DFT results

A substitutional Te impurity at the Se site (Te_Se) (site 1 of 3) in Cu3SbSe4 (#31) (1 in 16) was studied in HSE06 hybrid DFT, where its DOS near EF (about ±0.4 eV) equals 0.111 states/eV per atom.
L12 Fe3Ga was studied in DFT (PBEsol), where its DOS near EF (about ±0.2 eV) equals 0.562 states/eV per atom, its ⟨vF⟩ equals 2.601 10⁵ m/s, its spin polarization near EF equals -0.16 % and its maximum spin magnetic moment on a single atom equals 2.340 μ_B. When Fe3Ga (Fm-3m) is measured, the ordered moment is 1.7 μB (for Fe).
Ta substituting for Ga in wurtzite GaAs (P63mc) (1 in 24) was studied in r2SCAN+D3(BJ)-ATM, where its energy of substitution equals 2.36 eV.
Within r2SCAN meta-GGA, PdCuSn (#129) (remark: doubtful: two programs disagree under PBEsol) is found to have a n(193 nm) of 1.162.
A substitutional Si impurity at the Te site (Si_Te) in kesterite Cu2ZnGeTe4 (1 in 16) was studied in DFT-LDA, where its calculated energy gap between occupied and unoccupied states equals 0.000 eV.
Within HISS, Ni3B (trinickel boride) (#1) is found to have a DOS near EF (about ±0.4 eV) of 0.395 states/eV per atom.
Within DFT (PBEsol), Ag3AuSn2Ti2Te8 (#5) is found to have an atomic volume of 32.2 Å³ per atom.
Hf4ZrTiN6 (#143) was studied in DFT (PBEsol), where its DOS near EF (about ±0.4 eV) equals 0.272 states/eV per atom.
Within MS1, HfTi2TaN4 (P3m1) (remark: doubtful: it includes the strain energy of another functional's geometry) is found to have a ΔEf of -1.50 eV/atom.
Within DFT (PBEsol), NbCo2 (#194) is found to have an atomic volume of 12.2 Å³ per atom. When NbCo2 (Fd-3m) is measured, the volume is 12.95 Å³/atom (diffraction).
A neutral missing Ba atom (v_Ba) in Ba2Au3AgGa4 (#115) (30-atom cell) was studied in r2SCAN meta-GGA, where its DOS near EF (about ±0.4 eV) equals 0.498 states/eV per atom.
Within r2SCAN meta-GGA, Pt substituting for Co in Co2FeSi (Fm-3m) (1 in 16) is found to have a lattice parameter a of 5.642 Å, a mean dopant–neighbour distance over the 8 closest atoms of 2.525 Å and a change in cell volume per atom of 2.295 %.
Within DFT (PBEsol), a neutral Nb vacancy (site 7 of 7) in Nb13Rh3 (Amm2) (32-atom cell, Nb-rich) is found to have a formation energy E_f of 2.89 eV.
Within TPSS, a neutral missing Si atom (v_Si) (site 2 of 3) in Ge2Si3 (#119) (30-atom cell) is found to have a calculated energy gap between occupied and unoccupied states of 0.000 eV.
La4Al3GaO12 (#2) was studied in MACE-MPA-0 (machine-learned potential) (remark: doubtful: the cell is unstable against strain in DFT), where its isotropic shear modulus μ (Hill approximation) equals 101.0 GPa, its VRH Young's modulus equals 256.4 GPa, its Poisson's ratio νH in the Hill approximation equals 0.270, its polycrystalline P-wave velocity equals 7.000 km s⁻¹, its vt (polycrystal) equals 3.932 km s⁻¹ and its θD from elastic constants equals 578.5 K.
Within r2SCAN meta-GGA, a substitutional Mn impurity at the Ru site (Mn_Ru) in BaNiRuGe2 (#119) (1 in 5) is found to have a lattice parameter a of 4.067 Å, a lattice constant c of 12.49 Å, a mean dopant–neighbour distance over the 4 closest atoms of 2.313 Å and a change in cell volume per atom of -0.777 %.
Within DFT-LDA, Cs2CdAsH (#11) (remark: doubtful: it includes the strain energy of another functional's geometry) is found to have a ΔEf of -0.35 eV/atom.
TaMo5 (#164) was studied in DFT (PBEsol), where its DOS near EF (about ±0.2 eV) equals 0.532 states/eV per atom.
The (100) surface of MgH2OCl2 (Pnma) (4.4 Å film) was studied in r2SCAN meta-GGA, where its conduction band minimum below the vacuum level equals 1.95 eV.
Within PET-MAD-S 1.6 (machine-learned potential), a (10-10)-oriented Mg3RuPd2Sn3 surface (#189) (13.1 Å film) is found to have a surface energy of 1.19 J/m2.
Within MACE-MPA-0+D3(BJ) (machine-learned potential), a substitutional S impurity at the N site (S_N) in Ga5NPAs3 (#44) (1 in 5) is found to have an energy of substitution of -2.18 eV.
Within HSE06+D3, a substitutional Mg impurity at the As site (Mg_As) in AsOF (#14) (1 in 8) is found to have a calculated maximum gap around the Fermi energy of 2.734 eV, a calculated energy gap between occupied and unoccupied states of 2.174 eV, a total magnetization of the cell of 1 μ_B and a maximum spin magnetic moment on a single atom of 0.277 μ_B.
Within r2SCAN meta-GGA, a (010)-oriented VTaO4 surface (#14) (9.4 Å film) is found to have an ionization potential of 5.74 eV.
a (001)-oriented ZrGe3 surface (#63) (11.5 Å film) was studied in r2SCAN+SOC, where its vacuum work function equals 4.40 eV.
Within r2SCAN+D4, Bi substituting for Ca in CaF2 (Fm-3m) (1 in 16) is found to have a total magnetization of the cell of 1 μ_B and a maximum spin magnetic moment on a single atom of 0.323 μ_B.
Within EV93, the (100) surface of Ag3Te (I4/mmm) (4.3 Å film) is found to have a conduction band minimum below the vacuum level of 3.29 eV.
A substitutional Na impurity at the Ba site (Na_Ba) (12-fold site) in Ba3SrNb2O9 (#164) (1 in 9) was studied in HSEsol, where its calculated maximum gap around the Fermi energy equals 3.892 eV, its calculated energy gap between occupied and unoccupied states equals 0.046 eV, its total magnetization of the cell equals 1 μ_B and its maximum spin magnetic moment on a single atom equals 0.164 μ_B.
The (10-10) surface of Sr2Pt3Zn6 (P-62m) (13.3 Å film) was studied in DFT (PBEsol), where its surface energy equals 1.00 J/m2.
ScPt2Zn2Ga2 (#166) was studied in r2SCAN meta-GGA, where its DOS near EF (about ±0.2 eV) equals 0.438 states/eV per atom.
V substituting for Ge in Cu2GeTe3 (Cm) (1 in 5) was studied in r2SCAN meta-GGA, where its lattice parameter a equals 7.329 Å, its unit-cell edge length b equals 12.67 Å, its lattice constant c equals 4.225 Å, its mean dopant–neighbour distance over the 4 closest atoms equals 2.643 Å and its change in cell volume per atom equals -0.390 %.
Within mBEEF, the neutral Hf self-interstitial (Hf_i) in HfFeGe (#129) (24-atom cell) (remark: doubtful: the average over energy may be far from the value at the Fermi level itself, and can even change the other way) is found to have a DOS near EF (about ±0.4 eV) of 0.496 states/eV per atom.
Within mBEEF, Sc6AsS5 (#12) is found to have a DOS near EF (about ±0.4 eV) of 0.500 states/eV per atom.